First-principles data

ordered Si0.125Ge0.875 [P-4m2, #115], at 6 GPa
functional: rSCAN
mean atomic volume: 21.0 Å^3/atom

C12H8O4S4 [C222_1, #20], +2.4% biaxial strain in the (001) plane, other dimensions held
functional: r²SCAN+D3(BJ)-ATM
calculated smallest valence-to-conduction band gap at the same k-point: 1.762 eV

Li2NiFe [P4mm, #99]
functional: PET-OMat-S (machine-learned potential)
G_VRH: 21.14 GPa
Young's modulus E in the Hill approximation: 54.27 GPa
C11: 105.8 GPa
C12: 8.89 GPa
C13: 26.43 GPa
C33: 52.33 GPa

Be4OsGe [F-43m], on the lattice of Be4FeGe
functional: MACE-MPA-0 (machine-learned potential)
longitudinal wave velocity of the polycrystalline aggregate: 7.679 km/s
shear sound speed (polycrystalline): 3.998 km/s
Debye temperature from elastic constants: 644.3 K

Bi3O [P6_3/mcm, #193]
functional: PBEsol
mean atomic volume: 23.1 Å^3/atom

Sn2SBr2 [R-3m]
functional: GW (G0W0@HSE06)
calculated smallest valence-to-conduction band gap at the same k-point: 1.510 eV

Ga8RuU2 [P4/mmm, #123], +2.4% uniaxial strain along [001]
functional: r2SCAN
remark: not the ground state; doubtful
mean atomic volume: 18.9 Å^3/atom
measured: unstrained Ga8RuU2 (P4/mmm): volume = 18.53 Å³/atom (diffraction)

ScSb3S3Te3 [Pm]
functional: r²SCAN+D3(BJ)
enthalpy of formation: -0.61 eV/atom

Zn2Ni2Co2ZrHf [P-4m2, #115]
functional: TM
density of states N(E) averaged over approximately E_F ± 0.2 eV: 0.763 states/eV per atom

Cu3FeMg2 [R-3m, #166]
functional: r2SCAN
remark: not the ground state
volumetric mass density: 5.676 g/cm³
average nearest-neighbor distance: 2.600 Å
a-axis lattice constant: 4.998 Å
unit-cell edge length c: 11.97 Å
average Fe-site bond length (6 nearest neighbors): 2.462 Å

Al3Mn4Hf2 [P-3m1, #164], spins alternating (11-20) planes
functional: MS-B86bl
density of states N(E) averaged over approximately E_F ± 0.4 eV: 0.687 states/eV per atom
maximum spin magnetic moment on a single atom: 1.816 μB

ordered MnGa0.2Al0.8 [P4/mmm, #123]
functional: r2SCAN
remark: doubtful: the cell is unstable against strain in DFT
G_VRH: 47.39 GPa
Young's modulus E in the Hill approximation: 123.6 GPa
C11: 120.9 GPa
C12: 102.7 GPa
C13: 95.05 GPa
C33: 120.5 GPa

PdTa7 [Pm-3, #200]
functional: HSE06
calculated band gap E_g: 0.00 eV

Co2LaB2 [I4/mmm, #139], +1.5% uniaxial strain along [001]
functional: PBEsol
density of states N(E) averaged over approximately E_F ± 0.2 eV: 0.449 states/eV per atom
E(ε) − E(0): 1.446 meV atom⁻¹
uniaxial stress σ (positive in tension): 2.355 GPa

V2B [I4/mcm, #140]
functional: PET-OMAD-S (machine-learned potential)
softest optical mode frequency at q = 0 (negative if unstable): -265.2 1/cm

Lu2S3 [R-3m, #166], on the lattice of Sc2S3
functional: rev-vdW-DF2
threshold energy for strong absorption (10 per micrometer): 2.447 eV
reflectance (589 nm): 29.96 %
real refractive index (589 nm): 3.399
k at 589 nm: 0.247
real refractive index (193 nm): 2.353
k at 193 nm: 1.591